DFT-LDA predicts that FeNi [P4/mmm] has a density of states within about 0.2 eV of the Fermi level of 1.274 states/eV per atom, a spin polarisation near the Fermi level of -42.92 % and a largest spin moment on one atom of 2.384 μB. Experimentally, FeNi (alloy, Fm-3m) has an ordered moment of 2.6 μB (for Fe, neutron diffuse scattering).
DFT (PBE) predicts that corundum-type Ti2O3 [R-3c] (remark: doubtful) has a density of states within about 0.2 eV of the Fermi level of 0.407 states/eV per atom.
DFT (PBE) gives the (100) facet of SnNi3 [Pmmn] (4.2 Å film) a density of states within about 0.2 eV of the Fermi level of 1.494 states/eV per atom.
rVV10 predicts that the (001) facet of C49 TiSi2 [Cmcm] (9.0 Å film) has a density of states within about 0.2 eV of the Fermi level of 0.366 states/eV per atom.
DFT (PBE) gives the (100) facet of ZnAgZrC2 [I-4m2] (6.1 Å film) (remark: doubtful) a density of states within about 0.2 eV of the Fermi level of 0.109 states/eV per atom.
DFT (PBEsol) gives VWO4 [Cmmm] (remark: not the ground state) a density of states within about 0.2 eV of the Fermi level of 0.550 states/eV per atom, a spin polarisation near the Fermi level of 15.79 % and a largest spin moment on one atom of 1.031 μB.
DFT-LDA gives the (100) facet of Ga3Co [P4_2/mnm] (6.3 Å film) a density of states within about 0.2 eV of the Fermi level of 0.806 states/eV per atom.
revPBE predicts that the (110) facet of fcc Pd (9.7 Å film) has a density of states within about 0.2 eV of the Fermi level of 2.327 states/eV per atom.
DFT (PBEsol) predicts that the (001) facet of orthorhombic WP (6.2 Å film) has a density of states within about 0.2 eV of the Fermi level of 0.779 states/eV per atom.
DFT (PBEsol) predicts that the (110) surface of LiIrGa2 [Fm-3m] (10.6 Å film) has a density of states within about 0.2 eV of the Fermi level of 0.403 states/eV per atom.
WC gives the (001) facet of CrSi [P2_13] (4.5 Å film) (remark: doubtful) a density of states within about 0.2 eV of the Fermi level of 0.579 states/eV per atom.
r2SCAN meta-GGA predicts that the (100) facet of Ni2LaGe2 [I4/mmm] (8.3 Å film) has a density of states within about 0.2 eV of the Fermi level of 0.583 states/eV per atom.
PBE+D3(BJ) gives a 2D sheet of WReS4 [Pm] (1 layer) a density of states within about 0.2 eV of the Fermi level of 0.485 states/eV per atom.
DFT (PBEsol) predicts that rutile-type IrO2 has a density of states within about 0.2 eV of the Fermi level of 0.496 states/eV per atom.
DFT (PBE) gives the (110) facet of C11b CuHf2 (8.8 Å film) a density of states within about 0.2 eV of the Fermi level of 1.135 states/eV per atom.
DFT (PBEsol) predicts that the (0001) facet of CuAu2 [P-3m1] (6.6 Å film) has a density of states within about 0.2 eV of the Fermi level of 0.314 states/eV per atom.
DFT (PBE) predicts that a (11-20)-oriented slab of ordered Hf0.5Zr0.5 (about 10 Å thick) (remark: doubtful) has a density of states within about 0.2 eV of the Fermi level of 0.893 states/eV per atom.
DFT-LDA gives the (001) facet of TiSe [Pnma] (6.2 Å film) a density of states within about 0.2 eV of the Fermi level of 0.996 states/eV per atom.
DFT (PBEsol) predicts that the (11-20) facet of SnC [P3m1] (7.1 Å film) has a density of states within about 0.2 eV of the Fermi level of 0.153 states/eV per atom.
DFT-LDA predicts that a 2D sheet of HfTe2 [P-3m1] (4 layers) has a density of states within about 0.2 eV of the Fermi level of 0.300 states/eV per atom.
DFT (PBE) predicts that the (010) surface of Ru2P [Pnma] (5.8 Å film) has a density of states within about 0.2 eV of the Fermi level of 1.129 states/eV per atom.
DFT (PBEsol) predicts that the (110) facet of Ru3NbTa2 [P4/mmm] (6.4 Å film) has a density of states within about 0.2 eV of the Fermi level of 0.751 states/eV per atom.
DFT (PBE) predicts that the (110) surface of MoFePt2 [P4/mmm] (7.7 Å film) has a density of states within about 0.2 eV of the Fermi level of 0.830 states/eV per atom and a largest spin moment on one atom of 3.102 μB.
DFT-LDA predicts that the (010) facet of NiPtSi2 [Pmc2_1] (5.9 Å film) has a density of states within about 0.2 eV of the Fermi level of 0.614 states/eV per atom.
DFT-LDA gives the (10-10) surface of YAgPb [P-62m] (6.5 Å film) (remark: doubtful) a density of states within about 0.2 eV of the Fermi level of 0.346 states/eV per atom.
DFT-LDA predicts that hexagonal FeGe [P6/mmm] has a density of states within about 0.2 eV of the Fermi level of 0.905 states/eV per atom, a spin polarisation near the Fermi level of -63.92 % and a largest spin moment on one atom of 1.246 μB. Experimentally, it has an ordered moment of 1.5 μB (B35-type hexagonal kagome (CoSn type), single crystal, for Fe, neutron scattering).
LDA (VWN) gives a (100)-oriented slab of TiSi (about 11 Å thick) (remark: doubtful) a density of states within about 0.2 eV of the Fermi level of 0.649 states/eV per atom.
AM05 gives the (001) facet of Al4Ni3 [C2/m] (9.1 Å film) a density of states within about 0.2 eV of the Fermi level of 0.537 states/eV per atom.
DFT (PBE) predicts that the (010) facet of MoWTa [Fmm2] (9.2 Å film) has a density of states within about 0.2 eV of the Fermi level of 0.823 states/eV per atom.
r2SCAN meta-GGA predicts that the (100) surface of rutile VO2 [P42/mnm] (11.3 Å film) has a density of states within about 0.2 eV of the Fermi level of 0.616 states/eV per atom.
DFT-LDA predicts that the (100) facet of ordered PtGe0.5Si0.5 [Pmn2_1] (5.4 Å film) has a density of states within about 0.2 eV of the Fermi level of 0.426 states/eV per atom.
r2SCAN meta-GGA predicts that NiFe2 [Cmme] has a density of states within about 0.2 eV of the Fermi level of 0.741 states/eV per atom, a spin polarisation near the Fermi level of -64.12 % and a largest spin moment on one atom of 2.737 μB.